Formula & Symmetry & Method & Remark & Volume [Å3/atom] & expt. \\
\hline
AlPt₃ & Pm-3m, no. 221 & DFT (PBEsol) & - & 14.5 & - \\
HgNaF₃ & R3c, no. 161 & r2SCAN meta-GGA & - & 14.7 & - \\
RbSb2 & C2/m & r2SCAN meta-GGA & - & 41.5 & - \\
SnCdAgCuSe₄ & C2, no. 5 & r2SCAN-L & - & 26.6 & - \\
IrTa₃Zr₂ & P6₃/mmc, no. 194 & MACE-MPA-0 (machine-learned potential) & - & 19.4 & - \\
SnBe₂SiAs₄ & I-4, no. 82 & PET-MAD-S 1.6 (machine-learned potential) & - & 20.6 & - \\
Y₂SrBaO₅ & Cm, no. 8 & DFT (PBEsol) & - & 16.5 & - \\
Ga₃In₂PSb₄ & R3m, no. 160 & DFT (PBEsol) & - & 29.2 & - \\
ZnLi₂GeS₄ & C2, no. 5 & SevenNet-l3i5 (machine-learned potential) & - & 20.5 & ZnLi2GeS4 (Pc): volume = 19.84 Å³/atom (296 K, diffraction) \\
Hg₂V₆N & P4/mmm, no. 123 & r2SCAN meta-GGA & - & 13.6 & - \\
CoGaZr₄ & I422, no. 97 & HSE06 hybrid DFT & - & 19.1 & - \\
SbInSeTe₂ & R3m, no. 160 & r2SCAN+D3(BJ) & - & 30.1 & - \\
K₄Rb₈As₃P & Imm2, no. 44 & MACE-MPA-0 (machine-learned potential) & - & 40.9 & - \\
Mn₄Ti₆ZrHf & I4/mmm, no. 139 & BEEF-vdW & - & 15.5 & - \\
WSSe & Pm & r2SCAN+D3(BJ) & - & 19.3 & - \\
InGa3Sb2Bi2 & C2 & DFT (PBEsol) & - & 31.4 & - \\
Ag₆Au₂Mn & C2/m, no. 12 & PET-OMat-S (machine-learned potential) & - & 17.5 & - \\
NiPd3Ti4 & Cm & MACE-MPA-0 (machine-learned potential) & doubtful & 15.1 & - \\
PbCu₄GeS₄Se₂ & Cm, no. 8 & DFT (PBEsol) & - & 20.2 & - \\
Bi₃Pt₂Mg₈ & Cmmm, no. 65 & PET-OMat-S (machine-learned potential) & - & 24.4 & - \\
SnPb₄S₃Se₂ & Cm, no. 8 & SevenNet-0 (machine-learned potential) & - & 28.0 & - \\
Ir₆Hf₃Sc₂Y & Immm, no. 71 & HSE06 hybrid DFT & - & 17.4 & - \\
PdFeTe2 & P-3m1 & DFT (PBEsol) & - & 18.8 & - \\
Ag₆La₅Sr & Cmmm, no. 65 & r2SCAN meta-GGA & - & 28.0 & - \\
ordered Zr₀.₅Ti₀.₅O₂ & P2/c, no. 13 & SevenNet-0 (machine-learned potential) & - & 11.0 & - \\
Cu₈Ni & I4/mmm, no. 139 & r2SCAN meta-GGA & - & 11.3 & - \\
Ba2As5P & Cm & PET-OMat-S (machine-learned potential) & - & 28.5 & - \\
Fe₂LaPN & Cmcm, no. 63 & MACE-MPA-0 (machine-learned potential) & - & 13.3 & - \\
MoRbBr₆ & R-3m, no. 166 & DFT (PBEsol) & - & 31.4 & - \\
Y₂CSe & R-3m, no. 166 & HSE06 hybrid DFT & - & 20.1 & - \\
In₂AuNiPd & P3m1, no. 156 & DFT (PBEsol) & - & 17.7 & - \\
HgCdMg₂Se₄ & Cm, no. 8 & r2SCAN meta-GGA & - & 27.7 & - \\